| Formula | Space group | Case | measured | Theory | Result |
|---|---|---|---|---|---|
| Sc3Se4 | C2/m | spin-orbit: if heavy | - | DFT-r2SCAN | r2SCAN resistivity of a square wire of width 8 nm at 300 K, including any spin-orbit correction 55.1 μΩ-cm |
| monoclinic BaCuBSe3 | P21, #4 | - | - | DFT-HSE06 | net magnetic moment μ 0.00 μ_B/atom |
| cubic Cu3AsO3 | I-43d, #220 | - | - | r2SCAN+U | E_form -0.79 eV atom⁻¹ |
| monoclinic BaSrLa4Be2O10 | P21, #4 | - | - | DFT-r2SCAN | net magnetic moment μ 0.00 μ_B/atom |
| rhombohedral ZnPt3O7 | R-3, #148 | temperature: 300 | - | Boltzmann equation in PET-MAD, on a structure that the potential relaxed and DFT didn't | mean LTC at 300 K (phonon Boltzmann equation, machine-learned force field) 48.55 W/(m·K); lattice contribution to the thermal conductivity at 300 K, maximum over all directions (Boltzmann transport, machine-learnt potential) 67.63 W/(m·K); lowest directional lattice thermal conductivity at 300 K from the Boltzmann transport equation with a machine-learning interatomic potential 10.41 W/(m·K); max/min LTC anisotropy at 300 K (MLIP-BTE) 6.50; average lattice thermal conductivity without isotope scattering at 300 K from the Boltzmann transport equation with a machine-learned interatomic potential 49.69 W/(m·K); average phonon broadening relative to mode frequency at 300 K from the BTE with a machine-learning force field 0.50 % |
| Mg2Be8Se7S3 | P-4m2 | - | - | DFT-HSE06 | calculated lowest direct bandgap 3.50 eV |
| triclinic Y4Zr3O12 | P-1, #2 | - | - | DFT-r2SCAN | E_form -3.85 eV atom⁻¹ |
| cubic Cs3WO3N | P213, #198 | - | - | DFT-HSE06 | calculated lowest direct bandgap 4.43 eV |
| orthorhombic Rb2In2TeS3 | Fmm2, #42 | - | - | r2SCAN+rVV10 | incompressibility 25 GPa |
| monoclinic Be2Ga4Sn2SiO14 | P21, #4 | - | - | r2SCAN with the gap of HSE06, with independent particles | largest principal refractive index in the long-wavelength limit 1.84; effective single-oscillator energy 11.4 eV |
| orthorhombic TeO2 | Pbcn, #60 | - | TeO2 (P43212): formation enthalpy = -322.7 kJ/mol (298.15 K) | HSE06+D3 | E_form -0.96 eV atom⁻¹ |
| LuCuTeSe | P3m1 | temperature: 300 | - | Boltzmann equation in PET-MAD, on a structure that the potential relaxed and DFT didn't | mean LTC at 300 K (phonon Boltzmann equation, machine-learned force field) 3.73 W/(m·K); lattice contribution to the thermal conductivity at 300 K, maximum over all directions (Boltzmann transport, machine-learnt potential) 4.20 W/(m·K); lowest directional lattice thermal conductivity at 300 K from the Boltzmann transport equation with a machine-learning interatomic potential 2.80 W/(m·K); max/min LTC anisotropy at 300 K (MLIP-BTE) 1.50; average lattice thermal conductivity without isotope scattering at 300 K from the Boltzmann transport equation with a machine-learned interatomic potential 3.74 W/(m·K); average phonon broadening relative to mode frequency at 300 K from the BTE with a machine-learning force field 2.52 % |
| cubic Cs2PtSn12 | Fm-3, #202 | - | - | DFT-r2SCAN | calculated bandgap 1.01 eV |
| stage-1 LiC6 | - | - | - | r2SCAN+rVV10 | r2SCAN full-QHA average linear CTE at 300 K 15.5 ×10⁻⁶ K⁻¹; percentage of the positive CTE contribution offset by negative-Grüneisen modes at 300 K (r2SCAN) 0.00 %; Eα² at 300 K (Young's modulus E, mean linear CTE α from dispersion-corrected r2SCAN) 62.1 J/(m³ K²) |
| HfTi3 | P6/mmm | - | - | DFT-r2SCAN | average volume per atom 18.7 Å³/atom |
| monoclinic LaSiBO5 | Pc, #7 | - | LaSiBO5 (P31): volume = 11.33 Å³/atom (diffraction) | DFT-HSE06 | average volume per atom 11.8 Å³/atom |